Calculated properties

Ta3VC4 (space group Pm-3m) by rev-vdW-DF2 => volume 10.7 Å^3/atom
AgIn (space group P-6m2), biaxially strained by +2% in the (11-20) plane by GGA-PBE => volume 21.6 Å^3/atom
Co3Ni4Cu (space group P3m1), biaxially strained by -2% in the (10-10) plane by GGA-PBEsol => DOS within ~0.2 eV of EF 1.112 states/eV per atom, spin polarization ratio near the Fermi energy -70.98 %, maximum local spin moment 1.660 μ_B, total energy per atom referenced to zero strain 11.14 meV/atom, average in-plane stress (tensile positive) -8.628 GPa
SrAlSiH (space group P3m1), constrained to the SrAlGeH lattice by GW (G0W0 from PBE) => computed band gap 1.16 eV; vs experimental value: unstrained SrAlSiH (P3m1): optical gap = 0.63 eV (at an unstated temperature, by optical absorption)
In2GaN3 (space group I4/mmm) by GGA-PBEsol => density 8.103 g/cm^3, average nearest-neighbor distance ⟨dNN⟩ 2.172 Å, a 3.216 Å, cell parameter along the c axis 13.53 Å, mean bond length between the In site and its 6 nearest neighbours 2.286 Å
AlB2-type hafnium diboride (space group P6/mmm) by GGA-PBEsol => lowest zone-centre optic mode frequency (negative when imaginary) 451.3 cm-1
ordered Si0.5Ge0.5 (space group R3m) by GGA-PBEsol => volume 21.3 Å^3/atom
TaNbMoP3 (space group P-6) by PET-OMAD-S (machine-learned potential) => lowest zone-centre optic mode frequency (negative when imaginary) 156.1 cm-1
corundum-type gallium sesquioxide, [1-100] axis strained uniaxially by +1.5% by GGA-PBEsol => average strain perpendicular to the loading direction -0.467 %
rutile tungsten(IV) oxide, biaxially strained by +2.4% in the (001) plane by PET-OMAD-S (machine-learned potential) => volume 11.4 Å^3/atom; vs experimental value: unstrained WO2 (P21/c): volume = 11.09 Å³/atom (diffraction)
α-elemental boron, +1.5% axial strain along [1-100] at fixed cross-section by LDA => computed direct gap Eg,dir 2.004 eV; vs experimental value: B (amorphous): smallest direct gap = 1.38 eV (film, from spectral dependence of imaginary permittivity, optical constants)
Ta2TiC3 (space group P-3m1), constrained to the Hf2TiC3 lattice by GGA-PBE => ρ0 × λ (∥ c) 9.347 10⁻¹⁶ Ω m²